Compound & Symmetry & experiment & Theory & Remark & Formation energy [eV/atom] \\
\hline
LaAuZnSb2 & P3m1 & - & r²SCAN+D3(BJ)-ATM & - & -0.68 \\
monoclinic SrCa$_2$TeSe$_2$ & Cm & - & optB88-vdW & doubtful: it includes the strain energy of another functional's geometry & -2.00 \\
tetragonal diplatinum silicide & I4/mmm & formation enthalpy -190 kJ/mol (298.15 K, calorimetry) & GGA-PBEsol & - & -0.50 \\
KNaSe & P4/nmm & - & GAM & - & -0.91 \\
tetragonal SrMgSi & P4$_2$/mmc & - & GGA-PBEsol & - & -0.10 \\
cubic LiScPtSn & F$\bar{4}$3m & - & MACE-MPA-0 (machine-learned potential) & - & -0.91 \\
cubic VTaNbIr & F$\bar{4}$3m & - & mBEEF & - & -0.42 \\
cubic CrMnCoSi & F$\bar{4}$3m & - & HSE & doubtful: it includes the strain energy of another functional's geometry & -0.21 \\
trigonal Ge$_3$P$_4$ & P31c & - & rev-vdW-DF2 & doubtful: it includes the strain energy of another functional's geometry & 0.17 \\
triclinic ordered LiGaSe$_{0.5}$S$_{0.5}$Te & P1 & - & r²SCAN & - & -0.92 \\
orthorhombic Cs$_4$SnPbSb$_4$ & I222 & - & mBEEF & - & -0.45 \\
MgSbSe2Br & C2/m & - & GGA-PBEsol & - & -0.87 \\
hexagonal ordered BaZnSi$_{0.5}$Sn$_{0.5}$ & P$\bar{6}$m2 & - & HSE & doubtful: it includes the strain energy of another functional's geometry & -0.48 \\
monoclinic SrCaLi$_2$HfSe$_5$ & Cm & - & r²SCAN & - & -1.80 \\
Zr2NiZn & P4/mmm & - & SevenNet-0 (machine-learned potential) & - & -0.33 \\
cubic Cs$_2$RbWF$_6$ & Fm$\bar{3}$m & - & r²SCAN & - & -2.56 \\